Simulation summary

At the HSE06 hybrid DFT level, the (100) surface of TiNi4Cu3 (space group I4/mmm) (9.1 Å film) shows an E_vac − E_F of 4.36 eV. At the DFT (PBEsol) level, the (100) K2PdTe2 surface (space group Immm) (10.0 Å film) (remark: doubtful) shows an E_vac − E_F of 3.49 eV. At the rev-vdW-DF2 level, the (110) surface of Cs2TaBr6 (space group Fm-3m) (3.8 Å film) shows an E_vac − E_F of 3.73 eV. As measured, Fe (Im-3m) has a work function of 4.67 eV ((001) face). At the DFT (PBEsol) level, the (001) iron surface (space group Fm-3m) (10.2 Å film) shows an E_vac − E_F of 4.91 eV. According to rev-vdW-DF2, the (001) Mg3ZnAl surface (space group C2/m) (8.3 Å film) has an E_vac − E_F of 4.01 eV. At the HISS level, the (110) surface of Fe3Al2B2 (space group Cmmm) (8.5 Å film) (remark: doubtful) shows an E_vac − E_F of 4.48 eV. At the optB88-vdW level, a neutral vacant Nb site in a sheet of TaNbAgS4 (28-atom cell) (remark: doubtful) shows an E_vac − E_F of 6.08 eV. According to DFT (PBEsol), the (010) Mg2NiGa3 surface (space group Cmcm) (12.7 Å film) has an E_vac − E_F of 3.98 eV.